First-principles data

RbCuScF6 [P312, #149]; rev-vdW-DF2 (remark: doubtful: it includes the strain energy of another functional's geometry); ΔE_f: -2.97 eV atom⁻¹
Mg5Zr3 [I4/mmm, #139]; SOGGA11; average volume per atom: 23.2 Å³/atom
Nb4Ru5Cu [C2/m, #12]; DFT-r2SCAN; bulk modulus B: 241 GPa
W3NbAl2N2 [P3m1, #156]; MS1; density of electronic states g(E) within roughly 0.2 eV on either side of the Fermi level: 0.654 states/eV per atom
ordered Ba0.5Ca0.5Se0.5Te0.5 [R3m, #160]; DFT-HSE06; calculated minimum vertical band gap: 3.046 eV
AgAuGa2Se4 [I-4, #82], under uniaxial strain of +0.75% in the [100] direction; SG4; energy relative to the unstrained structure: 0.133 meV per atom; uniaxial stress (+ tensile, − compressive): 0.255 GPa
Pd3Cu2In2 [R-3m, #166], under biaxial strain of +1% in the (0001) plane; DFT-r2SCAN; lattice strain perpendicular to the (0001) planes: -0.462 %
Ti6MgS2 [P-62m, #189]; rMS-RPBEl; density of electronic states g(E) within roughly 0.2 eV on either side of the Fermi level: 0.477 states/eV per atom
Sn7Si2C3 [P3m1, #156], pressurized to 4 GPa; DFT-PBEsol; calculated band gap E_g: 0.00 eV
La2RhCuB2N2 [P-4m2, #115]; DFT-HSE06; average volume per atom: 13.7 Å³/atom
Ga2Al4N5As [P3m1, #156]; DFT-HSE06; density of electronic states g(E) within roughly 0.4 eV on either side of the Fermi level: 0.110 states/eV per atom
Ni5PbSi [P4/mmm, #123]; DFT-r2SCAN; density of electronic states g(E) within roughly 0.2 eV on either side of the Fermi level: 0.237 states/eV per atom
AlSiSb [P3m1, #156], under biaxial strain of -3% in the (11-20) plane; DFT-r2SCAN; energy relative to the unstrained structure: 21.14 meV per atom; ⟨σ_∥⟩ (tension positive): -4.342 GPa
Hg6SSeTe4 [P3m1, #156]; MACE-MPA-0 (machine-learned potential); lowest optical-branch frequency at the BZ center (negative for an imaginary mode): 15.40 cm-1
HfTiVN4 [Cmc21, #36]; GFN1-xTB (tight binding) (remark: doubtful: it relaxed to a cell whose proportions differ from the given one's by over 8%); lowest optical-branch frequency at the BZ center (negative for an imaginary mode): -75.54 cm-1
YPtP [P-6m2, #187]; vdW-DF3-opt1; ΔE_f: -1.41 eV atom⁻¹
KYO2 [P63/mmc, #194], pressurized to 10 GPa; DFT-PBEsol; bulk modulus B: 131 GPa
HfMn2Hg3 [P4/mmm]; MACE-MPA-0 (machine-learned potential); ΔE_f: 0.18 eV atom⁻¹
C12H4N2Se2 [P-1, #2], fixed C12H4N2S2 cell; HSE06+D3; calculated band gap E_g: 1.17 eV
H3Se2 [P1], at 4 GPa; HSE06+D3; a-axis length: 3.880 Å; b-axis lattice constant: 5.251 Å; cell length c: 7.059 Å; crystallographic density D_x: 3.872 g cm⁻³; average nearest-neighbor distance ⟨d_NN⟩: 1.478 Å; minimum first-shell distance around Se: 1.465 Å
ScIrCo2 [P4/mmm, #123]; PBEsol+SOC; calculated band gap E_g: 0.00 eV
MoN (molybdenum mononitride) [Pnma, #62]; rSCAN; average volume per atom: 10.0 Å³/atom [experiment: MoN (P63mc): volume 10.01 Å³/atom (diffraction)]
Li10Zn4O9 [P42/nmc, #137], +1.5% biaxial strain parallel to (001), zero out-of-plane strain; DFT-r2SCAN; hole eff. mass (directional harmonic avg.): 1.876 m_0; energy relative to the unstrained structure: 3.209 meV per atom; ⟨σ_∥⟩ (tension positive): 3.540 GPa
Sc5S6 [C2/m]; OFR2; density of electronic states g(E) within roughly 0.4 eV on either side of the Fermi level: 0.421 states/eV per atom
In5P3Sb2 [Imm2], +4.5% biaxial strain in the (001) plane; DFT-r2SCAN; energy relative to the unstrained structure: 25.75 meV per atom; ⟨σ_∥⟩ (tension positive): 3.008 GPa
SrLuCuS2Se [Cmcm, #63]; DFT-r2SCAN; hole eff. mass (directional harmonic avg.): 0.617 m_0
PtPdCuGa [P4mm]; DFT-PBEsol (remark: without LO-TO splitting); ω_max(Γ): 220 cm-1
SrIrRhO6 [P-31m, #162]; DFT-HSE06 (remark: doubtful: a missing or small moment may come from starting with too little spin, or none); net magnetization: 0.10 μB/atom
In2Te3 (indium(III) telluride) [Cmc21, #36], under biaxial strain of +0.5% in the (001) plane; HSE06+D3; average volume per atom: 34.4 Å³/atom [experiment: unstrained In2Te3 (F-43m): volume 35.18 Å³/atom (diffraction)]
Zr2Mn3Ga [R-3m, #166], pressurized to 5 GPa; DFT-r2SCAN; average volume per atom: 14.2 Å³/atom
H4CuO2F2 [C2/m, #12]; HSE12s (remark: doubtful: the result may have an error that comes from the set-up or the analysis); photon energy at which the absorption coefficient reaches 10 μm⁻¹: 10.18 eV; 589 nm reflectivity: 2.965 %; refractive index at 589 nm: 1.416; refractive index at 193 nm: 1.475 [experiment: refractive index 1.534 (powder, at 589 nm, greatest principal value, grain immersion)]
CrIr2Sn [Fm-3m, #225]; DFT-r2SCAN; ΔE_f: -0.13 eV atom⁻¹